Within PBE, Mo6Co4Ni2C in Fd-3m is found to have a maximum local spin moment of 0.000 μB.

C15 HfZn₂ was studied in LDA+SOC, where its density of states within about 0.2 eV of the Fermi energy equals 1.120 states/eV per atom.

Within CHGNet 0.3.0 (machine-learned potential), Sn₃SeTe₂ in P-3m1, trigonal is found to have a C11 of 25.62 GPa, a C12 of 28.03 GPa, a C13 of 25.52 GPa, a C33 of 28.47 GPa and a C44 of -3.26 GPa.

Within LDA, L12 CuAu₃ is found to have a volume of 15.3 Å3/atom. Experiment gives it a volume of 15.76 Å³/atom (diffraction).

Within PBEsol, Ta₂GeSi₃ in Amm2, orthorhombic is found to have a theoretical band gap of 0.00 eV. Experimentally, TaGe0.5Si1.5 (alloy) has a band gap of 0 eV (metallic, no gap).

Ga₅P₂As₂Sb in R3m, rhombohedral ((0001) biaxial strain, ε = -1.5%) was studied in PET-OMAD-S (machine-learned potential), where its volume equals 22.2 Å3/atom.

SiC in P-6m2, hexagonal was studied in PBEsol, where its theoretical lowest direct bandgap equals 1.924 eV. Measurements on SiC (3C, F-43m) find a smallest direct gap of 6.0 eV (298 K).

Within PBE, InAl₃P₂As₂ in Pm, monoclinic ((001) biaxial strain, ε = +0.8%) is found to have a directionally averaged hole effective mass (harmonic mean) of 0.212 m_0, a strain energy Es of 1.369 meV/atom and a half-trace of the in-plane stress tensor (compression negative) of 1.173 GPa.